- Co2Ni9ZnO16 (P-4m2): r2SCAN maximum atom-resolved spin moment 2.890 μB
- VO2 (I4/m): HSEsol maximum atom-resolved spin moment 0.818 μB
- Cd2MnNb2O8 (C2/c): PBE+U maximum atom-resolved spin moment 4.620 μB
- VFeNi6 (Fm-3m): PBE maximum atom-resolved spin moment 3.097 μB
- Ca2HfRuO6 (P4/mmm): HSEsol (remark: doubtful) maximum atom-resolved spin moment 1.238 μB
- Mn3TeO6 (R-3), uniaxial [11-20] strain of -0.5%: PBEsol maximum atom-resolved spin moment 4.430 μB, energy relative to the unstrained structure 0.149 meV atom⁻¹, applied uniaxial stress (σ > 0 for tension) -0.623 GPa
- RuFe2BC (Pnnm): PBE maximum atom-resolved spin moment 2.000 μB
- AgCrS2 (P-3m1), on the lattice of NaCrS2: LDA+U maximum atom-resolved spin moment 2.990 μB [experiment: unstrained AgCrS2 (R3m): ordered moment = 2.66 μB (for Cr, 1.5 K, neutron powder diffraction)]
- Sc2TiBiO6 (R3): optB88-vdW maximum atom-resolved spin moment 0.314 μB
- Ba3IrMn2O9 (R3m): PBE maximum atom-resolved spin moment 2.501 μB
- Pb2MnSb6O18 (R3m): PBE+U maximum atom-resolved spin moment 4.690 μB
- Cs2LiCoF6 (R-3m): HSE06 maximum atom-resolved spin moment 3.234 μB
- Sc4CrB3 (P63/mmc): PBE maximum atom-resolved spin moment 3.730 μB
- tetragonal BiFeO3, biaxial ε_∥ = +3%, (001) plane: vdW-DF-C09 maximum atom-resolved spin moment 3.741 μB [experiment: unstrained BiFeO3 (R3c): ordered moment = 3.8 μB (for Fe, approximate)]
- CdMnSe2 (Pm): mBJ maximum atom-resolved spin moment 4.251 μB
- NaLaRu2O6 (I-42m), +0.8% biaxial strain in the (001) plane: PBE maximum atom-resolved spin moment 1.053 μB, energy relative to the unstrained structure 1.272 meV atom⁻¹, average in-plane normal stress (+ tensile, − compressive) 2.213 GPa
- K5Mn2FeO6 (I-42d): PBE+U maximum atom-resolved spin moment 4.420 μB
- Li6TiMn2F18 (P-3m1): r2SCAN maximum atom-resolved spin moment 2.820 μB
- AlTiO3 (P3m1): MS2 maximum atom-resolved spin moment 0.838 μB
- NiWO4 (P2/c), biaxial ε_∥ = -2%, (100) plane: PBEsol maximum atom-resolved spin moment 1.498 μB, energy relative to the unstrained structure 7.776 meV atom⁻¹, average in-plane normal stress (+ tensile, − compressive) -5.750 GPa [experiment: NiWO4 (P2/c): ordered moment = 2.25 μB (for Ni, by neutron diffraction, on a single crystal)]
- Cr2Se3 (R-3), +2.25% uniaxial strain along [0001], other dimensions held: HSE06 maximum atom-resolved spin moment 3.082 μB [experiment: unstrained Cr2Se3 (R-3): ordered moment = 2.6 μB (for Cr, 6.5 K, quoted from the magnetic structure study of Adachi et al.)]
- VHfZrNbO8 (I-4): r²SCAN+D3(BJ) maximum atom-resolved spin moment 1.489 μB
- Ca5Cr2BiO10 (I4/mmm): PBE+U maximum atom-resolved spin moment 2.450 μB
- Mn5SbO12 (C2/m), biaxial ε_∥ = +1.2%, (001) plane: PBE+D3(BJ) maximum atom-resolved spin moment 2.871 μB, energy relative to the unstrained structure 3.544 meV atom⁻¹, average in-plane normal stress (+ tensile, − compressive) 4.291 GPa
- Sr2ZrRuO6 (I4/m): HSE06 maximum atom-resolved spin moment 1.510 μB
- La3CeO4 (Amm2), under 15 GPa pressure: r2SCAN maximum atom-resolved spin moment 0.865 μB
- Na2MnO3 (C2/m): optB86b-vdW (remark: not the ground state) maximum atom-resolved spin moment 2.742 μB
- Li10Mn3F16 (R-3m): r2SCAN maximum atom-resolved spin moment 4.580 μB
- Nb2MnNi6As4 (Pmn21): PBE maximum atom-resolved spin moment 2.590 μB
- La2FeScO6 (R-3): r²SCANh (remark: not the ground state) maximum atom-resolved spin moment 4.034 μB
- Ca2CoMoO6 (I4/m): PBE+U maximum atom-resolved spin moment 2.680 μB
- CuCrO2 (C2/m), +1% biaxial strain in the (001) plane: PBEsol maximum atom-resolved spin moment 2.688 μB, energy relative to the unstrained structure 1.033 meV atom⁻¹, average in-plane normal stress (+ tensile, − compressive) 1.882 GPa [experiment: CuCrO2 (R-3m): ordered moment = 2.8 μB (for Cr, give or take 0.2, the largest moment of an elliptical helix, at 5 K, by neutron diffraction, on a single crystal)]